tetragonal aluminium arsenate (AlAsO4) (I41/amd) | DFT-PBEsol | average volume per atom 9.9 Å³/atom; vs experiment: AlAsO4 (P3121): volume 13.61 Å³/atom (173 K, diffraction)
cubic Nb6NiRh (Pm-3) | DFT (LDA) | average volume per atom 16.2 Å³/atom
monoclinic Na3SSe3Ta (Cm) | DFT-PBEsol | average volume per atom 30.7 Å³/atom
CuAuSn (I4/mmm), +1.5% uniaxial strain along [110] | DFT (r2SCAN) | average volume per atom 18.2 Å³/atom
ZnAl2Te4 (I-4) | DFT (LDA) | average volume per atom 29.2 Å³/atom
monoclinic As2NaO7Y (C2), -2% [100] uniaxial strain | DFT (r2SCAN) | average volume per atom 14.3 Å³/atom
hexagonal zinc telluride (P63mc) | DFT (r2SCAN) | average volume per atom 28.6 Å³/atom; vs experiment: volume 27.59 Å³/atom (diffraction)
tetragonal Ge2HfTa2Zr (I4mm), +0.5% [110] uniaxial strain | hybrid DFT (HSE06) | average volume per atom 18.5 Å³/atom
SbInF6 (R-3) | DFT (r2SCAN) (remark: doubtful) | average volume per atom 16.4 Å³/atom
orthorhombic CoSi2WZr (F222) | hybrid DFT (HSE06) (remark: doubtful) | average volume per atom 15.3 Å³/atom
Sr3Ag2Sn2P4 (P-3m1) | DFT-PBEsol | average volume per atom 23.7 Å³/atom
cubic O8TiZn6 (Fm-3m), +1.5% [111] uniaxial strain | DFT-PBEsol | average volume per atom 10.3 Å³/atom
trigonal Mg2Pd2Sc (P-3m1) | revTPSS | average volume per atom 19.4 Å³/atom
InTe (Cm) | rVV10 | average volume per atom 37.1 Å³/atom; vs experiment: InTe (Fm-3m): volume 29.22 Å³/atom (diffraction)
tetragonal P4SiTl2Zn (I-42m) | hybrid DFT (HSE06) | average volume per atom 22.9 Å³/atom
orthorhombic AlLa2Si (Amm2) | MACE-MPA-0 (machine-learned potential) | average volume per atom 26.9 Å³/atom
AgBiS2 (P-4m2) | DFT-PBEsol | average volume per atom 26.9 Å³/atom; vs experiment: AgBiS2 (P-3m1): volume 22.79 Å³/atom (diffraction)
Nb4SiC2P (P-6m2) | DFT-PBEsol | average volume per atom 13.5 Å³/atom
CuAu-ordered AlAs2Ga (P-4m2), under 8 GPa pressure | hybrid DFT (HSE06) | average volume per atom 20.9 Å³/atom
orthorhombic Ba3Hf4O12Sr (Amm2), +1.2% (001) biaxial strain | DFT (r2SCAN) | average volume per atom 14.6 Å³/atom
B2 LaZn | BLYP | average volume per atom 28.2 Å³/atom; vs experiment: volume 26.37 Å³/atom (diffraction)
cubic FeGaRhZr (F-43m) | DFT (r2SCAN) | average volume per atom 14.6 Å³/atom
tetragonal Hf4InN4 (I4/m) | HISS | average volume per atom 14.1 Å³/atom
Ag2In3Sn (Fmm2) | hybrid DFT (HSE06) | average volume per atom 22.9 Å³/atom